Computed values

## lead titanium oxide (Pb2Ti3O8) [C2/m]
QSGW results
calculated E_gap: 3.72 eV

## Bi3TiNbO9 [P21]
r2SCAN results
shear modulus of elasticity: 54 GPa
Young modulus: 130 GPa

## intermetallic Co2FeGa [Fm-3m]
r2SCAN results
atomic volume: 11.4 A^3/atom
lab value: volume = 11.80 Å³/atom (diffraction)

## double perovskite Sr2InReO6
r2SCAN results
magnetic moment per atom: 0.20 μ_B/atom

## AgAl3As2Te2 [P-4m2]
HSE06 results
calculated E_gap: 1.55 eV

## InGe6Te8 [R-3]
r²SCAN+rVV10 results
mass per unit volume: 5.71 g/cm^3
energy above the convex hull of competing phases: 107 meV per atom
cohesion energy: 3.16 eV per atom
N(EF): 0.50 per eV per atom

## copper manganese oxide (CuMnO2) [C2/m]
r²SCAN+U results
largest atomic magnetic moment: 3.36 μB
net magnetization: 0.00 T
lowest energy among non-FM spin configurations, referenced to FM: -31 meV per magnetic atom
lab value: ordered moment = 3.03 μB (for Mn, roughly, at 4 K, by neutron diffraction, on a powder)

## Li8Fe4O11 [P1], neutral Li vacancy
r2SCAN results
vacancy-induced Δμ_tot: 1 μB

## intermetallic Ti2Ni [Fd-3m]
LDA results
mass per unit volume: 6.14 g/cm^3
energy above the convex hull of competing phases: 26 meV per atom
N(EF): 1.31 per eV per atom

## SrAg2Sn2 [I4/mmm], (103) surface
r2SCAN results
vacuum work function: 3.84 eV

## thallium gold oxide (TlAuO2) [R-3m]
r2SCAN results
K0: 110 GPa

## yttrium zirconium nitride (Y5ZrN4) [C2/m]
r2SCAN results
ΔEf: -1.50 eV per atom

## (10-11)-oriented intermetallic Y3Pd2 surface [R-3]
r2SCAN results
DFT-r2SCAN adsorption energy of atomic oxygen: -3.84 eV
r2SCAN Ead(CO): -3.24 eV
r²SCAN adsorption energy difference ΔE_O − ΔE_CO: -0.60 eV

## YSbSe3 [P21/m]
r²SCAN+rVV10 results
shear modulus of elasticity: 16 GPa
Young modulus: 41 GPa

## alacranite (As8S9) [P2/c], Sb(S)
the study of a defect (r²SCAN+rVV10, along one configuration coordinate) results
full width at half maximum of the defect emission at 300 K: 0.25 eV
total Huang-Rhys (HR) factor of the defect centre: 9.5

## terbium titanium silicide (TbTiSi) [P4/nmm]
PBEsol results
mass per unit volume: 6.49 g/cm^3
energy above the convex hull of competing phases: 16 meV per atom
N(EF): 1.18 per eV per atom

## Ag8Hf4TaO4(PO4)7 [P1]
r²SCANh results
calculated E_gap with SO coupling: 3.41 eV
mass per unit volume: 5.45 g/cm^3
energy above the convex hull of competing phases: 59 meV per atom

## Cu2In2Te3S [C2]
HSE06 with spin-orbit coupling results
calculated E_gap: 0.82 eV

## InGa3Sb4 [P-43m]
HSE06 results
calculated smallest valence-to-conduction band separation at the same k-point: 0.53 eV
calculated E_gap with SO coupling: 0.28 eV
lab value: Ga0.75In0.25Sb (alloy, F-43m): band gap = 0.5 eV (polycrystal, 300 K, electrical and optical)

## lead indium oxide (PbIn2O5) [Cmcm]
HSE06 results
magnetic moment per atom: 0.00 μ_B/atom

## hafnium palladium carbide (Hf4PdC3) [P63/mmc]
r2SCAN results
mass per unit volume: 12.62 g/cm^3
energy above the convex hull of competing phases: 51 meV per atom
cohesion energy: 7.51 eV per atom
N(EF): 0.37 per eV per atom

## ordered Mg0.8Cd0.2Se [P3m1]
DD-r²SCANH with spin-orbit coupling results
energy by which the lowest direct gap exceeds the band gap with the DD-r2SCANH functional: 0.00 eV

## ScPtZn2 [Pmmn]
r2SCAN results
atomic volume: 15.6 A^3/atom

## (110)-oriented intermetallic PrHfPd6 surface [P4/mmm]
r2SCAN results
vacuum work function: 3.80 eV